First-principles data

| Crystal | Symmetry | Case | observed | Functional | Remark | Calculated direct band gap [eV] |
|---|---|---|---|---|---|---|
| In1 N2 Sc1 | P4/mmm, no. 123 | uniaxial strain ε = -0.5% along [001] | - | GW (G₀W₀@PBE) | - | 1.798 |
| Pb3 S1 Sn3 Te5 | Pmmm, no. 47 | - | - | DFT-r2SCAN | doubtful: the gap is so narrow that the bands may be crossed or inverted | 0.015 |
| Cs1 F3 Tl1 | Fm-3m, no. 225 | (001) plane strained biaxially by +1% | - | DFT-PBE | - | 2.312 |
| Hf1 O8 Ti3 | Cmmm, no. 65 | keeping the HfZr3O8 lattice | - | TPSS | - | 1.235 |
| As1 Ga2 P1 | P213, no. 198 | - | GaP0.5As0.5 (alloy, F-43m): smallest direct gap = 2.04 eV (polycrystal, 1e+17 carriers per cm³, 300 K, electroreflectance) | HSEsol | - | 0.322 |
| Al1 Cu1 O6 Ti2 | R3, no. 146 | - | - | DFT-HSE06 | - | 2.247 |
| high quartz (silicon(IV) oxide) | - | (10-10) plane strained biaxially by -1.2% | unstrained SiO2 (P42/mnm): optical gap = 8.75 eV (single crystal, 290 K, optical absorption threshold) | mBJ | - | 8.474 |
| Ga1 In1 P2 | P3m1, no. 156 | (0001) plane strained biaxially by +1.6% | unstrained Ga0.5In0.5P (alloy, F-43m): band gap = 1.9 eV (298 K, direct, random alloy (disordered Ga/In)) | GW (G₀W₀@LDA) | - | 0.857 |
| tetragonal hafnium(IV) oxide | - | - | HfO2 (monoclinic, P21/c): smallest direct gap = 5.61 eV (powder, 300 K, diffuse reflectance) | GW (G₀W₀@PBE) | - | 6.518 |
| Hf1 Pt1 Si1 | F-43m, no. 216 | uniaxial strain ε = +1% along [001] | - | GW (G₀W₀@PBE) | - | 2.373 |
| Al2 S1 Se1 | P63mc, no. 186 | - | - | HSE06@PBE | - | 3.089 |
| HfZrO4 (hafnium zirconate) | Pban, no. 50 | - | - | HSE06@PBE | - | 6.339 |
| GaAlN2 | Pmn21 | -0.8% biaxial strain in the (001) plane | - | DFT-r2SCAN | - | 3.420 |
| CO2 | R32 | - | - | GLLB-SC | - | 9.213 |
| BaGeF6 | R-3m | +1.6% biaxial strain in the (0001) plane | - | DFT-HSE06 | - | 7.895 |
| Ag1 Br5 Li4 | I4/mmm, no. 139 | external pressure of 0.5 GPa | - | B3LYP | - | 5.013 |
| rock-salt silver monobromide | Fm-3m, no. 225 | (111) plane strained biaxially by -0.5% | unstrained AgBr (phase not stated): smallest direct gap = 4.44 eV (4.2 K, exciton peak plus binding energy, optical absorption) | GW (G₀W₀@LDA) | - | 3.910 |
| Hf1 S6 Zr2 | - | isolated sheet, uniaxially strained in-plane by +1.5%, normal to a shortest lattice vector | - | HSE06@PBE | - | 2.266 |
| Li2TaNbO6 | C2 | +1% uniaxial strain along [001] | - | rSCAN | - | 4.277 |
| SnZnSe2 | P-6m2 | - | - | HSE06@PBE | - | 1.538 |
| 18R-zinc monosulfide | R3m, no. 160 | (0001) biaxial strain, ε_∥ = +1.5%, ε_⊥ = 0 | unstrained ZnS (cubic, F-43m): band gap = 3.8 eV (single crystal) | DFT-PBE | - | 1.885 |
| MgCl2 (anhydrous magnesium chloride) | P-4m2, no. 115 | - | MgCl2 (R-3m): band gap = 9.2 eV | DFT-HSE06 | - | 6.303 |
| defect chalcopyrite CdGa2Se4 | I-4 | - | smallest direct gap = 2.5 eV (photoconductivity) | DFT-r2SCAN | - | 1.953 |
| Mg2SSe | R-3m | - | - | GW (G₀W₀@PBE) | - | 4.081 |